Li2PbGeS4 (I-42m), at the lattice parameters of Li2PbGeSe4 | DFT (r2SCAN) | calculated bandgap energy 2.43 eV [experiment: unstrained Li2PbGeS4 (I-42m): band gap = 2.41 eV]
Ga3NPSb (P3m1), under 6 GPa | hybrid DFT (HSE06) | calculated bandgap energy 0.00 eV
W (Pm-3n), +0.5% strain applied along the [110] axis | r2SCAN+SOC | calculated bandgap energy 0.00 eV [experiment: unstrained W (β, Pm-3n): band gap = 0 eV (a metal, no gap)]
CaYSb (P4/nmm) | rMS-RPBEl | calculated bandgap energy 0.00 eV
HgCrF6 (mercury chromium fluoride) (R-3) | r2SCAN+rVV10 | calculated bandgap energy 0.57 eV
Cu2Ga3 (P-3m1) | hybrid DFT (HSE06) | calculated bandgap energy 0.00 eV
LiPbIrH6 (F-43m) | LC-ωPBE | calculated bandgap energy 7.43 eV
CaAl2O4 (calcium aluminum oxide) (P21/m) | MS1 | calculated bandgap energy 5.75 eV
intermetallic NbRuNiCu (P-1) | HSE12s | calculated bandgap energy 0.00 eV
ScCuPtSn (F-43m) | DFT-PBEsol | calculated bandgap energy 0.00 eV
ordered In0.5Ga0.5AlO3 (R-3), +1% axial strain along [0001] at fixed cross-section | DFT (LDA) | calculated bandgap energy 3.00 eV
ordered Ga0.75Al0.25As0.5Sb0.5 (Pmm2), at the lattice parameters of Ga3AlP2Sb2 | GW (G0W0@HSE06) | calculated bandgap energy 1.19 eV
In2Ga2PAs3 (Fmm2) | DFT-PBEsol (remark: doubtful: the gap is so narrow that the bands may be crossed or inverted) | calculated bandgap energy 0.06 eV
intermetallic Ti4Cr (I4/m) | DFT (LDA) | calculated bandgap energy 0.00 eV
BiO2 (bismuth oxide) (C2/c), +2% strain applied along the [001] axis | DFT (r2SCAN) | calculated bandgap energy 1.69 eV [experiment: unstrained BiO2 (C2/c): optical gap = 2.0 eV (at an unstated temperature)]
ilmenite-type MnNiO3 (R-3), -3% (0001) biaxial strain | MGGAC | calculated bandgap energy 2.11 eV [experiment: MnNiO3 (rhombohedral, R-3): band gap = 2.2 eV (nanostructure, UV-visible absorption)]
ordered GaP0.8Sb0.2 (Cm) | RS-DDH | calculated bandgap energy 1.38 eV
Fe3PdO (Pm-3m), on the lattice of Fe3PdN | SCAN | calculated bandgap energy 0.00 eV
ordered Hg0.25Zn0.5Cd0.25S0.25Se0.75 (Cm), -1.5% (001) biaxial strain | r2SCANh | calculated bandgap energy 1.31 eV
intermetallic AgLaCu (P4/nmm) | MS0 | calculated bandgap energy 0.00 eV
YAl (Pm-3m) | GW (G0W0@PBEsol) | calculated bandgap energy 0.00 eV
FrKBr2 (R-3m) | DD-RSH-CAM+SOC | calculated bandgap energy 6.93 eV
orthorhombic LaTaO4 | RS-DDH | calculated bandgap energy 5.40 eV
intermetallic TaTi2Mo3Al2 (C2) | N12 | calculated bandgap energy 0.00 eV
Ca2MgN2 (calcium magnesium nitride) (C2/m), +0.5% (001) biaxial strain | r2SCANh | calculated bandgap energy 1.18 eV
Sc6AsP2S3 (C2/m) | DFT (r2SCAN) | calculated bandgap energy 0.00 eV
ZnCdGa4O8 (C2/m), +2.4% shear strain between [001] and [010] | GW (G0W0@PBEsol) | calculated bandgap energy 2.54 eV
BiAsSe3 (R3m) | sX-LDA | calculated bandgap energy 0.54 eV
ordered Cd0.75Zn0.25Se (Cm) | DFT (r2SCAN) | calculated bandgap energy 1.17 eV
intermetallic Mg3Er (Fm-3m) | DFT (r2SCAN) | calculated bandgap energy 0.00 eV
CuC2N2O2 (P-1) | HSE06+D3(BJ) (remark: not the ground state) | calculated bandgap energy 2.92 eV
chalcostibite CuSbS2 (Pnma), -1.5% biaxial strain in the (001) plane, other dimensions held | DFT-PBEsol | calculated bandgap energy 0.63 eV [experiment: unstrained CuSbS2 (Pnma): band gap = 1.5 eV]